SnGe<sub>4</sub>SeTe<sub>4</sub> (Cm), +2% biaxial strain parallel to (010), zero out-of-plane strain | DFT (r2SCAN) | mean NN distance 2.787 angstrom | distance from tellurium to the closest atom in its first coordination shell 2.822 angstrom | maximum first-shell Te–neighbour separation r<sub>max</sub> 3.456 angstrom
HfSn<sub>2</sub>GeO<sub>8</sub> (Cmm2), under uniaxial strain of +1.5% in the [100] direction | MACE-MPA-0 (machine-learned potential) | E(ε) − E(0) 2.428 meV/atom | σ<sub>uniaxial</sub> (tensile > 0) 4.349 GPa
21R-silicon carbide, -1.6% equibiaxial strain in (0001) | DFT (PBE) | average volume per atom 10 Å³ per atom [experiment: unstrained SiC (P3m1): volume 10.34 Å³/atom (diffraction)]
Na<sub>2</sub>Ga (I4/mcm) | DFT (r2SCAN) | average volume per atom 27 Å³ per atom
titanium aluminide (P-6m2), -1.6% equibiaxial strain in (11-20) | DFT (PBE) | calculated band gap 0.0 eV [experiment: unstrained TiAl (P4/mmm): band gap 0 eV (metallic, no gap)]
HgZnGaBi<sub>2</sub> (P2/m) | DFT (PBE) | a 4.475 angstrom | cell parameter along the b axis 4.327 angstrom | cell parameter along the c axis 7.770 angstrom | ρ 8.659 g/cc | mean NN distance 2.938 angstrom | β angle of the conventional unit cell 106.1 °
Ge<sub>2</sub>Ga<sub>2</sub>Te<sub>5</sub> (P-3m1), +1% equibiaxial strain in (0001) | r2SCAN+rVV10 | a 4.130 angstrom | cell parameter along the c axis 16.61 angstrom | ρ 6.245 g/cc | mean NN distance 2.826 angstrom | distance from tellurium to the closest atom in its first coordination shell 2.728 angstrom | maximum first-shell Te–neighbour separation r<sub>max</sub> 3.080 angstrom
Co<sub>3</sub>NiB<sub>2</sub> (Fmm2), under uniaxial strain of +1.5% in the [010] direction | DFT (PBE) | average volume per atom 9 Å³ per atom
Cr2Ni6As3 (Pmmn) | DFT (PBE) | highest spin moment of any atom 2.650 μB
full-Heusler Co<sub>2</sub>FeAl | LDA (VWN) | magnetic moment per atom 1.2 μB per atom [experiment: saturation moment per atom 1.23 μB (L2_1)]
Cd<sub>2</sub>SnSiN<sub>4</sub> (Pc) | DFT (PBE) | average volume per atom 14 Å³ per atom
L10 NiFe, initial space group P4/mmm | DFT (PBE) (remark: doubtful: it includes the strain energy of another functional's geometry) | total energy with respect to the P-6m2 structure -76.09 meV/atom
CdHgZn<sub>2</sub>S<sub>4</sub> (P3m1) | DFT (PBEsol) | calculated minimum vertical band gap 0.525 eV
HfTiZr<sub>2</sub>O<sub>8</sub> (I-42m), +0.75% equibiaxial strain in (001) | revTPSS | calculated minimum vertical band gap 3.685 eV
La<sub>2</sub>PbTiO<sub>6</sub> (R-3), +2.4% equibiaxial strain in (0001) | DFT (PBE) | hole conductivity effective mass (directional harmonic mean) 1.221 m0 | E(ε) − E(0) 13.69 meV/atom | avg. in-plane stress (+ = tension) 5.951 GPa
wurtzite GaN (P63mc), at 16 GPa | DFT (PBEsol) | average volume per atom 11 Å³ per atom [experiment: GaN (P63mc) at ambient pressure: volume 11.52 Å³/atom (diffraction)]